{"formula": "Pb2Ge3SeTe4", "sg": "Imm2, No. 44", "xc": "PET-OMat-S (machine-learned potential)", "average volume per atom [A^3/atom]": 31.0}
{"formula": "NiPt2Cu2Ga", "sg": "P2/m", "xc": "HSEsol", "average volume per atom [A^3/atom]": 12.7}
{"formula": "LaCuGa2Al", "sg": "Imm2, No. 44", "xc": "PBEsol", "average volume per atom [A^3/atom]": 18.7}
{"formula": "Ge6SiC", "sg": "R3m", "case": "+1% uniaxial strain along [0001]", "xc": "HISS", "average volume per atom [A^3/atom]": 19.4}
{"formula": "BaP2B2O7", "sg": "R-3m, No. 166", "xc": "PBEsol", "average volume per atom [A^3/atom]": 12.0}
{"formula": "Be3ZnSe4", "sg": "Amm2, No. 38", "xc": "PBEsol", "average volume per atom [A^3/atom]": 18.2}
{"formula": "SnCl4", "sg": "I-42m, No. 121", "xc": "PET-OMAD-S+D3(BJ) (machine-learned potential)", "average volume per atom [A^3/atom]": 28.3}
{"formula": "Mo3Ru2Ni", "sg": "P-6m2, No. 187", "xc": "SevenNet-0 (machine-learned potential)", "average volume per atom [A^3/atom]": 14.4}
{"formula": "Ta2VCo2Cu", "sg": "C2/m, No. 12", "xc": "r2SCAN+rVV10", "average volume per atom [A^3/atom]": 13.1}
{"formula": "CsAlS2", "sg": "Ama2, No. 40", "xc": "r2SCAN", "average volume per atom [A^3/atom]": 34.8}
{"formula": "KLiBe2As2", "sg": "P-3m1, No. 164", "xc": "r2SCAN", "average volume per atom [A^3/atom]": 18.8}
{"formula": "Al2CTe", "sg": "I-42d, No. 122", "xc": "PET-OMAD-S (machine-learned potential)", "average volume per atom [A^3/atom]": 18.5}
{"formula": "RbNa2TeF", "sg": "P4/mmm, No. 123", "xc": "HSE06", "average volume per atom [A^3/atom]": 26.2}
{"formula": "PtAu3", "sg": "P4/mmm", "xc": "PBEsol", "average volume per atom [A^3/atom]": 16.5}
{"formula": "Nb3Al5As", "sg": "C2", "xc": "PET-OMat-S (machine-learned potential)", "average volume per atom [A^3/atom]": 16.7}
{"formula": "NaSr2InBr6", "sg": "R3", "xc": "PBEsol", "average volume per atom [A^3/atom]": 35.4}
{"formula": "Rb2MoCl4Br2", "sg": "I4/mmm, No. 139", "xc": "LDA", "average volume per atom [A^3/atom]": 26.0}
{"formula": "AlMoPt6", "sg": "P4/mmm, No. 123", "xc": "SOGGA", "average volume per atom [A^3/atom]": 14.7}
{"formula": "LaAgBi2", "sg": "P4/nmm", "xc": "N12", "remark": "doubtful: it relaxed to a cell whose proportions differ from the given one's by over 8%", "average volume per atom [A^3/atom]": 27.4}
{"formula": "TaV2Pd2", "sg": "Fmmm, No. 69", "xc": "HSE06", "average volume per atom [A^3/atom]": 14.8}
{"formula": "VWPt2", "sg": "Cmmm, No. 65", "xc": "rMS-RPBEl", "average volume per atom [A^3/atom]": 14.5}
{"formula": "W4Mo", "sg": "Fmmm, No. 69", "case": "[010] axis strained uniaxially by +1.6%", "xc": "PET-OMAD-S (machine-learned potential)", "average volume per atom [A^3/atom]": 15.7}
{"formula": "monoclinic ZrO2", "sg": "P21/c", "case": "at 5 GPa", "xc": "PET-OMAD-S (machine-learned potential)", "average volume per atom [A^3/atom]": 11.2, "observed": "ZrO2 (P21/c) at ambient pressure: volume 11.73 Å³/atom (298 K, diffraction)"}
{"formula": "CaTiSb2", "sg": "R3m, No. 160", "xc": "HSE06", "average volume per atom [A^3/atom]": 26.4}
{"formula": "ilmenite-type ZnTiO3", "case": "[0001] axis strained uniaxially by +2.25%", "xc": "r2SCAN+D3(BJ)-ATM", "average volume per atom [A^3/atom]": 10.4}
{"formula": "inverse perovskite Sc3InN", "case": "[110] axis strained uniaxially by -2.4%", "xc": "PET-OMat-S (machine-learned potential)", "average volume per atom [A^3/atom]": 17.6, "observed": "unstrained Sc3InN (Pm-3m): volume 17.60 Å³/atom (diffraction)"}
{"formula": "PbO", "sg": "P2_13, No. 198", "xc": "r2SCAN", "average volume per atom [A^3/atom]": 19.7, "observed": "PbO (P4/nmm): volume 19.67 Å³/atom (182 K, diffraction)"}
{"formula": "CdAuSn", "sg": "F-43m, No. 216", "xc": "HSE06", "average volume per atom [A^3/atom]": 23.6}
{"formula": "Sn2Si2CGe3", "sg": "Amm2", "case": "at 4 GPa", "xc": "HSE06", "average volume per atom [A^3/atom]": 20.5}
{"formula": "HfTiTa2Ge2", "sg": "I4mm", "xc": "PBEsol", "average volume per atom [A^3/atom]": 17.3}
{"formula": "Sr2Ir3Rh", "sg": "R-3m, No. 166", "xc": "PBEsol", "average volume per atom [A^3/atom]": 18.5}
{"formula": "Ti2PtPdGa2", "sg": "P-6m2", "case": "at 4 GPa", "xc": "r2SCAN", "average volume per atom [A^3/atom]": 14.8}